DFT results

r2SCAN meta-GGA predicts that Ca3LaFe4C4 in #107 (remark: without LO-TO splitting) has a highest-frequency Γ mode without LO–TO splitting of 633 cm⁻¹.
SevenNet-l3i5 (machine-learned potential) predicts that eta-AuSn4 in #68 ((010)-plane biaxial strain: -0.8%) (remark: without LO-TO splitting) has a highest-frequency Γ mode without LO–TO splitting of 117 cm⁻¹.
r2SCAN meta-GGA gives Zn2CdHgS3Se in Amm2 (+1.5% biaxial strain in the (100) plane) (remark: without LO-TO splitting) a highest-frequency Γ mode without LO–TO splitting of 292 cm⁻¹.
PBEsol+D3 gives HgCd2SSe2 in #156 (remark: without LO-TO splitting) a highest-frequency Γ mode without LO–TO splitting of 283 cm⁻¹.
r²SCAN+D3(BJ) predicts that LuHCl in #166 (remark: without LO-TO splitting) has a highest-frequency Γ mode without LO–TO splitting of 1179 cm⁻¹.
rVV10 gives GeBiTe2Se in #5 ((001)-plane biaxial strain: -1%) (remark: without LO-TO splitting) a highest-frequency Γ mode without LO–TO splitting of 272 cm⁻¹.
r2SCAN meta-GGA gives BaRuAs in #129 ((001)-plane biaxial strain: -2%) (remark: without LO-TO splitting) a highest-frequency Γ mode without LO–TO splitting of 274 cm⁻¹.
DFT (PBEsol) predicts that Mg3CuGa2Al3 in #189 (remark: without LO-TO splitting) has a highest-frequency Γ mode without LO–TO splitting of 288 cm⁻¹.
DFT-LDA predicts that CdMg3O4 in #65 (remark: without LO-TO splitting) has a highest-frequency Γ mode without LO–TO splitting of 588 cm⁻¹.
PET-OMat-S (machine-learned potential) gives Hf2SnVO8 in #35 (remark: without LO-TO splitting) a highest-frequency Γ mode without LO–TO splitting of 764 cm⁻¹.
rVV10 predicts that TiMoS3Se in P3m1 (+2.25% uniaxial strain along [11-20]) (remark: without LO-TO splitting) has a highest-frequency Γ mode without LO–TO splitting of 393 cm⁻¹.
BEEF-vdW gives YPtPdIn in #216 (remark: without LO-TO splitting) a highest-frequency Γ mode without LO–TO splitting of 166 cm⁻¹.
MACE-MPA-0 (machine-learned potential) predicts that In2Al5As4Bi3 in #160 (remark: without LO-TO splitting) has a highest-frequency Γ mode without LO–TO splitting of 340 cm⁻¹.
DFT (PBEsol) gives Ge5S4Te in I-4m2 (remark: without LO-TO splitting) a highest-frequency Γ mode without LO–TO splitting of 208 cm⁻¹.
rigid-ion Morse (force field) gives rock-salt CaO in Fm-3m (+2% biaxial strain in the (110) plane) (remark: without LO-TO splitting) a highest-frequency Γ mode without LO–TO splitting of 391 cm⁻¹. When unstrained CaO (Fm-3m) is measured, the highest zone-centre phonon is 311 cm⁻¹.
r²SCAN+D3(BJ) gives TlGaSSe in #186 ((0001)-plane biaxial strain: +3.6%) (remark: without LO-TO splitting) a highest-frequency Γ mode without LO–TO splitting of 263 cm⁻¹.
DFT (PBEsol) gives YLuPBiO8 in #119 (remark: without LO-TO splitting) a highest-frequency Γ mode without LO–TO splitting of 994 cm⁻¹.
HSE06 hybrid DFT gives WV2C2 in #166 (fixed TiV2C2 cell) (remark: without LO-TO splitting) a highest-frequency Γ mode without LO–TO splitting of 663 cm⁻¹.
DFT (PBEsol) predicts that SnGe in #8 (remark: without LO-TO splitting) has a highest-frequency Γ mode without LO–TO splitting of 235 cm⁻¹.
rVV10 predicts that PtZr2S3Se3 in P3m1 (remark: without LO-TO splitting) has a highest-frequency Γ mode without LO–TO splitting of 310 cm⁻¹.
DFT (PBEsol) predicts that Sr2Au2ZnSi5 in #38 (+1% uniaxial strain parallel to [100]) (remark: without LO-TO splitting) has a highest-frequency Γ mode without LO–TO splitting of 349 cm⁻¹.
HISS predicts that HfSi2 in #180 (remark: without LO-TO splitting) has a highest-frequency Γ mode without LO–TO splitting of 366 cm⁻¹.
PET-OMAD-S+D3(BJ) (machine-learned potential) gives HgAl4As4Se in R3m (remark: without LO-TO splitting) a highest-frequency Γ mode without LO–TO splitting of 393 cm⁻¹.
r2SCAN meta-GGA predicts that TaNb7 in #123 (remark: without LO-TO splitting) has a highest-frequency Γ mode without LO–TO splitting of 214 cm⁻¹.